CoNi5 (space group P4/mmm), +1.6% uniaxial strain along [110]
functional: r²SCAN+SOC
net magnetization: 0.9 μB per atom

Hf2VTiN4 (space group Pmm2)
functional: optB86b-vdW
net magnetization: 0.1 μB per atom

Mg2MnI6 (space group C2/m), on the lattice of Mg2CaI6
functional: r²SCAN+rVV10
net magnetization: 0.6 μB per atom

Mg2OsRuO8 (space group P2)
functional: r²SCAN+rVV10
net magnetization: 0.2 μB per atom

L10 FePt (space group P4/mmm)
functional: HSE12s
net magnetization: 1.9 μB per atom
lab value: net moment = 1.7 μB/atom

Ta3Fe3Ni3Al2Ga (space group Imm2)
functional: MS-PBEl
net magnetization: 0.5 μB per atom

VAu5 (space group P2/m), -0.75% biaxial strain in the (001) plane
functional: HSE06 hybrid DFT
net magnetization: 0.0 μB per atom

LaFe2Si (space group C2/m)
functional: optB88-vdW
net magnetization: 0.6 μB per atom